DFT results

Formula & Symmetry & Case & measured & Method & Result \\
\hline
Sr$_2$Ag$_2$PSb & P$\bar{6}$m2, hexagonal & 0.5 GPa & - & r²SCAN & lattice constant a 4.605 Å; c 8.434 Å; density 5.829 g/cm^3; mean nearest-neighbour (NN) spacing 2.882 Å; minimum distance from P to its nearest neighbors 2.659 Å; maximum distance from P to its first-shell neighbors 2.659 Å \\
RbPrSe2 & R-3m & +1.6% biaxial strain in the (10-10) plane & unstrained RbPrSe2 (R-3m): a = 4.352, c = 23.655 Å (153 K, X-ray diffraction) & PBEsol & lattice constant a 4.298 Å; c 23.94 Å; density 4.941 g/cm^3; mean nearest-neighbour (NN) spacing 3.072 Å; minimum distance from Rb to its nearest neighbors 3.465 Å; maximum distance from Rb to its first-shell neighbors 3.474 Å \\
CdAl$_4$Sb$_4$Se & R3m, rhombohedral & +2.4% axial strain in the [11$\bar{2}$0] direction & - & HSE06 & lattice constant a 4.361 Å; c 53.09 Å; density 4.412 g/cm^3; mean nearest-neighbour (NN) spacing 2.622 Å; minimum distance from Al to its nearest neighbors 2.413 Å; maximum distance from Al to its first-shell neighbors 2.689 Å \\
Ba$_5$Sb$_2$OSe & P4/mmm, tetragonal & - & - & HSE06 & lattice constant a 5.168 Å; c 12.50 Å; density 5.100 g/cm^3; mean nearest-neighbour (NN) spacing 3.121 Å \\